ScPb2BiO6 [Amm2] / DFT-LDA (remark: doubtful: it includes the strain energy of another functional's geometry) / formation energy from the elements: -1.87 eV/atom
cubic YMg2 [Fd-3m] / DFT (PBEsol) / formation energy from the elements: -0.08 eV/atom [experiment: YMg2 (P63/mmc): formation enthalpy -36.01 kJ/mol (calorimetry)]
Cu3Ag3Sn2 [Pm] / PET-OMat-S (machine-learned potential) / formation energy from the elements: 0.12 eV/atom
trigonal NiCuIn [P3m1] / MACE-MPA-0 (machine-learned potential) / formation energy from the elements: 0.05 eV/atom
cubic Sr2Si / BLYP+D3(BJ) / formation energy from the elements: -0.54 eV/atom [experiment: Sr2Si (Pnma): formation enthalpy -119.1 kJ/mol (powder, 298 K, Knudsen effusion mass spectrometry and weight loss)]
tetragonal SnO2 [I-4] / DFT (PBE) / formation energy from the elements: -1.24 eV/atom [experiment: SnO2 (P42/mnm): formation enthalpy -577.6 kJ/mol (298 K)]
trigonal Al2AsSb [P3m1] / DFT (PBEsol) / formation energy from the elements: -0.23 eV/atom
monoclinic Li4ZnGeO4 [C2/m] / DFT (PBEsol) / formation energy from the elements: -1.50 eV/atom
rhombohedral Sc2InGaO6 [R3] / DFT (r2SCAN) / formation energy from the elements: -2.88 eV/atom
monoclinic Ir2Au2Ga3Al3 [Pm] / revPBE (remark: doubtful: it includes the strain energy of another functional's geometry) / formation energy from the elements: -0.44 eV/atom
orthorhombic Ba2SrTi3O9 [Cmmm] / DFT (r2SCAN) / formation energy from the elements: -3.42 eV/atom
Mg2Pb2SeTe3 [Fmm2] / PET-OMAD-S (machine-learned potential) / formation energy from the elements: -0.50 eV/atom